Computed values

1. Ge3Si2C (P3m1), +2.4% (11-20) biaxial strain: r2SCAN meta-GGA unit cell dimension a 3.774 Å, c-axis lattice parameter 9.331 Å, theoretical density 4.203 g/cc, mean nearest-neighbour (NN) spacing 2.176 Å, min. Ge–1NN distance 2.220 Å, first-shell Ge bond distance (max.) 2.485 Å
2. Zr2N2O (C2/m): HSE06 hybrid DFT (remark: doubtful: it includes the strain energy of another functional's geometry) ΔH_f -2.20 eV/atom
3. delafossite CuGaO2 (R-3m): r2SCAN meta-GGA theoretical density 6.302 g/cc, mean nearest-neighbour (NN) spacing 1.884 Å, unit cell dimension a 2.966 Å, c-axis lattice parameter 17.15 Å, mean Ga-site bond distance (CN = 6) 1.987 Å; vs experiment: density = 6.034 g/cm³ (X-ray), a = 3.028, c = 17.112 Å (diffraction)
4. MoNiSi2 (P4/nmm): HSE06 hybrid DFT mean density of states in a window of roughly ±0.2 eV centred on E_F 0.110 states/eV per atom
5. Sn2GeSi (R3m): r2SCAN meta-GGA unit cell dimension a 4.292 Å, c-axis lattice parameter 42.27 Å, theoretical density 4.995 g/cc, mean nearest-neighbour (NN) spacing 2.579 Å
6. Mg2Si (Fm-3m): HSE06 hybrid DFT ΔH_f -0.19 eV/atom; vs experiment: formation enthalpy = -0.2197 eV/atom (cubic)
7. HgMoO4 (C2/c), +2.4% equibiaxial strain in (100), other strain components zero: r2SCAN meta-GGA strain energy per atom 6.708 meV/atom, half-trace of the in-plane stress tensor (compression negative) 3.043 GPa
8. Ca2SnSe2S2 (Pbam): DFT (PBEsol) bulk modulus B 53 GPa
9. LaBiO2S (I4mm): r2SCAN meta-GGA directionally averaged hole effective mass (harmonic mean) 1.628 mₑ
10. Ag2CdSiSe4 (Pmn2_1): LAK (remark: doubtful: it includes the strain energy of another functional's geometry) ΔH_f -0.48 eV/atom
11. CaMgAsN3 (P21): r2SCAN+D4 (remark: doubtful: it includes the strain energy of another functional's geometry) excess enthalpy over a mechanical mixture of Cmc21 Mg2AsN3 and Cmc21 Ca2AsN3 -2.083 meV/atom
12. MgLa2 (P4/mmm): r2SCAN meta-GGA unit cell dimension a 3.913 Å, c-axis lattice parameter 13.16 Å, theoretical density 4.980 g/cc, mean nearest-neighbour (NN) spacing 3.479 Å
13. Ta2WMoC4 (P3m1), same cell size and shape as Ta2WMoN4: r2SCAN meta-GGA mean nearest-neighbour (NN) spacing 2.181 Å, mean C-site bond distance (CN = 6) 2.204 Å
14. Mg2AgGaTe4 (I-42m), +1.5% uniaxial strain along [001]: PET-OMAD-S (machine-learned potential) volume 31.8 Å³ per atom
15. MgMnCo2 (P4/mmm), -0.75% (001) biaxial strain: DFT (PBEsol) volume 11.9 Å³ per atom
16. AgZn2AlSe3S (Cm): PET-MAD-S 1.6 (machine-learned potential) ΔH_f -0.83 eV/atom
17. HfW2O8 (P-3m1): HSE06+D3 calculated direct gap E_g,dir 5.327 eV
18. Y2PtAg (Fm-3m): DFT-LDA volume 20.9 Å³ per atom
19. Cd3Zn3Te5Se (Cm): rVV10 calculated band gap 0.41 eV
20. Ti4C2AsP (P-6m2), same cell size and shape as Ti4C2SbP: HSE06 hybrid DFT calculated band gap 0.00 eV
21. HfMnRuRh (F-43m): HSE06 hybrid DFT net magnetization 1.14 μB per atom
22. H2Hg2O3 (P-3m1), same cell size and shape as H2Cd2O3: r2SCAN+D3(BJ) (remark: without LO-TO splitting) top zone-centre optical mode 3758 cm^-1
23. N (P63/mmc): MACE-MPA-0+D3(BJ) (machine-learned potential) (remark: without LO-TO splitting) top zone-centre optical mode 2417 cm^-1; vs experiment: N2 (Pa-3): highest zone-centre phonon = 2328 cm⁻¹ (Raman)
24. TiGe3C4 (P3m1): r2SCAN meta-GGA theoretical density 5.315 g/cc, mean nearest-neighbour (NN) spacing 1.987 Å, unit cell dimension a 3.249 Å, c-axis lattice parameter 10.72 Å, mean Ge-site bond distance (CN = 4) 1.986 Å